Li3Sr2SbO6 (space group Fddd)
functional: DFT-r2SCAN
calculated VBM–CBM gap: 3.7 eV

2H-tungsten sulfoselenide, start: r²SCAN
functional: G0W0 from r2SCAN
minimum direct G0W0 band gap (r2SCAN starting point): 2.10 eV
ΔE_g (direct minus fundamental, G0W0 from r²SCAN): 0.45 eV
lab value: WSeS (alloy, P63/mmc): optical gap 1.77 eV (1 layer, micro-photoluminescence peak)

Ba23Pt11Au2O36 (space group Pm)
functional: DFT-r2SCAN
density ρ: 8.15 g cm⁻³
decomposition energy (negative if stable): 53 meV atom⁻¹
cohesive energy per atom: 5.11 eV atom⁻¹
D(E_F): 0.12 per eV per atom

TlBa2Ta3O10 (space group P4/mmm), (001) surface
functional: r2SCAN+rVV10
ionization potential (IP): 6.1 eV

HfGe4O10 (space group C2/m)
functional: DFT-PBEsol
rigidity modulus: 95 GPa
Young's modulus: 238 GPa

lead monoxide (space group Ibam)
functional: DFT-HSE06
calculated VBM–CBM gap: 3.0 eV
lab value: PbO (tetragonal, P4/nmm): band gap 1.9 eV (indirect)

YNiGe (space group P63/mmc)
functional: DFT-r2SCAN
density ρ: 6.57 g cm⁻³
decomposition energy (negative if stable): 36 meV atom⁻¹
cohesive energy per atom: 5.01 eV atom⁻¹
D(E_F): 0.72 per eV per atom

SnGe (space group F-43m)
functional: r2SCAN+rVV10
enthalpy of formation: 0.0 eV atom⁻¹